| Crystal | Symmetry | System | Method | Remark | Result | experiment |
|---|---|---|---|---|---|---|
| Sc2BiAlO6 | R3 | - | DFT (r2SCAN) | - | elastic constant C33 221.0 GPa; elastic constant C44 71.85 GPa; Poisson's ratio (Hill average) 0.323; longitudinal speed of sound in a polycrystal 6.747 km/s; transverse speed of sound in a polycrystal 3.453 km/s; elastic Debye temperature 504.4 K | - |
| NbVNi6 | C2/m | - | DFT (PBEsol) | - | formation energy -0.29 eV/atom | - |
| forsterite (Mg<sub>2</sub>SiO<sub>4</sub>) | - | -0.75% axial strain in the [100] direction | rigid-ion Morse (force field) | - | volume 10.5 Å³/atom | unstrained Mg2SiO4 (Pnma): volume 10.37 Å³/atom (295 K, diffraction) |
| Ni | Fm-3m | - | PBE+SOC | - | density of states within about 0.2 eV of the Fermi level 1.591 states/eV per atom; mean Fermi velocity 2.929 10⁵ m/s; largest spin moment on one atom 0.671 μB | ordered moment 0.6 μB (fcc, for Ni, 0 K, neutron diffraction) |
| Mo<sub>2</sub>SSe<sub>2</sub>Te | #156 | +1.5% isotropic strain within the (0001) plane | PBE+D3(BJ) | - | strain normal to the (0001) plane -0.589 % | - |
| NaMnO<sub>2</sub> | #2 | at 4.5 GPa | DFT (PBEsol) | - | net magnetic moment 0.00 μB/atom | - |
| WTiSSe<sub>3</sub> | #156 | -3% isotropic strain within the (0001) plane | PBE+D3(BJ) | - | density of states within about 0.2 eV of the Fermi level 0.274 states/eV per atom; energy relative to the unstrained cell 23.20 meV/atom; mean in-plane stress, positive in tension -6.027 GPa | - |
| SnReS2Se2 | P3m1 | - | r²SCAN+D3(BJ) | - | density of states within about 0.2 eV of the Fermi level 0.352 states/eV per atom | - |
| HfZr<sub>2</sub>N<sub>3</sub> | #71 | - | DFT (r2SCAN) | - | lattice constant a 3.228 Å; lattice constant b 4.563 Å; lattice constant c 9.701 Å; density 9.368 g/cm³; mean distance to the nearest neighbour 2.263 Å; shortest distance from N to its first shell of neighbours 2.245 Å | - |
| half-Heusler TiPtGe | #216 | - | PET-OMat-S (machine-learned potential) | - | lowest optical phonon at the zone centre (negative if imaginary) 189.7 cm⁻¹ | - |
| ZrHfN2 | R-3m | - | MACE-MPA-0 (machine-learned potential) | - | formation energy -1.79 eV/atom | - |
| CsTlCl<sub>3</sub> | #225 | -1% isotropic strain within the (001) plane | DFT (PBEsol) | - | hole mass (harmonic mean over directions) 0.517 m_e; energy relative to the unstrained cell 1.471 meV/atom; mean in-plane stress, positive in tension -0.523 GPa | - |
| SrAgSi<sub>3</sub> | #107 | - | PET-MAD-S 1.6 (machine-learned potential) | - | shear modulus (Hill average) 31.13 GPa; Young's modulus (Hill average) 81.71 GPa; elastic constant C11 100.5 GPa; elastic constant C12 61.44 GPa; elastic constant C13 51.70 GPa; elastic constant C33 123.3 GPa | - |
| Ge2ZrSiO6 | Pmm2 | - | DFT (PBE) | doubtful: it includes the strain energy of another functional's geometry | formation energy -2.03 eV/atom | - |
| SrPbTi<sub>2</sub>O<sub>6</sub> | #123 | - | MACE-MPA-0+D3(BJ) (machine-learned potential) | - | volume 12.2 Å³/atom | - |
| PdNiGeSi | Pmn21 | - | PET-OMat-S (machine-learned potential) | - | volume 14.4 Å³/atom | - |
| B2NP | P3m1 | +2% biaxial strain in the (11-20) plane | DFT (PBE) | without LO-TO splitting | highest zone-center phonon frequency 903 cm-1 | - |
| CaCuSnO<sub>4</sub> | #107 | - | DFT (r2SCAN) | doubtful | density of states within about 0.2 eV of the Fermi level 0.098 states/eV per atom | - |
| Si<sub>2</sub>CGe | #31 | +1.5% isotropic strain within the (001) plane | PET-MAD-S 1.6 (machine-learned potential) | - | energy relative to the unstrained cell 6.211 meV/atom; mean in-plane stress, positive in tension 4.351 GPa | - |
| TiRuFe<sub>2</sub>O<sub>6</sub> | #146 | - | PET-OMat-S (machine-learned potential) | - | shear modulus (Hill average) 64.11 GPa; Young's modulus (Hill average) 172.7 GPa; elastic constant C11 282.5 GPa; elastic constant C12 155.8 GPa; elastic constant C13 151.7 GPa; elastic constant C33 222.8 GPa | - |
| rock-salt NbC | - | - | revPBE | - | elastic constant C44 166.6 GPa; Poisson's ratio (Hill average) 0.225; longitudinal speed of sound in a polycrystal 8.614 km/s; transverse speed of sound in a polycrystal 5.129 km/s; elastic Debye temperature 750.5 K | C44 150 GPa (rock salt, single crystal), Poisson's ratio 0.22 (cubic, 293 K), Debye temperature 761 K (NaCl type, calorimetric) |
| WC-type NbN | - | at the lattice parameters of WN | DFT (PBEsol) | - | lowest optical phonon at the zone centre (negative if imaginary) 562.7 cm⁻¹ | - |
| TaWC<sub>2</sub> | #123 | - | PET-OMat-S (machine-learned potential) | - | volume 10.9 Å³/atom | - |
| MgGeO<sub>3</sub> ilmenite | - | - | PET-MAD-S 1.6 (machine-learned potential) | - | elastic constant C44 89.36 GPa; Poisson's ratio (Hill average) 0.255; longitudinal speed of sound in a polycrystal 8.068 km/s; transverse speed of sound in a polycrystal 4.625 km/s; elastic Debye temperature 717.0 K | longitudinal speed of sound 7.97 km/s (ilmenite structure, polycrystal), transverse speed of sound 4.21 km/s (ilmenite structure, polycrystal) |
| PbCaTiSnO<sub>6</sub> | #82 | - | SevenNet-0 (machine-learned potential) | - | formation energy -2.28 eV/atom | - |
| SnSiO4 | Cmmm | +4.5% shear strain between [001] and [010] | DFT (r2SCAN) | - | computed band gap 3.00 eV | - |
| ordered Zr<sub>0.5</sub>Ti<sub>0.5</sub>Cu | #8 | - | DFT (PBEsol) | - | volume 15.3 Å³/atom | - |
| Y<sub>2</sub>CdSe<sub>4</sub> | #156 | - | SevenNet-0 (machine-learned potential) | - | volume 34.6 Å³/atom | - |
| Th<sub>2</sub>Ga | #140 | - | DFT (r2SCAN) | - | formation energy -0.42 eV/atom | - |
| ordered Rb<sub>0.5</sub>Li<sub>0.5</sub>Au | #123 | - | BLYP | without LO-TO splitting | highest zone-center phonon frequency 245 cm-1 | - |
| WO<sub>3</sub> | #129 | - | DFT-LDA | - | volume 13.7 Å³/atom | volume 13.83 Å³/atom (diffraction) |
| TaNb3P4 | Pmm2 | - | DFT (PBE) | - | lowest optical phonon at the zone centre (negative if imaginary) 84.71 cm⁻¹ | - |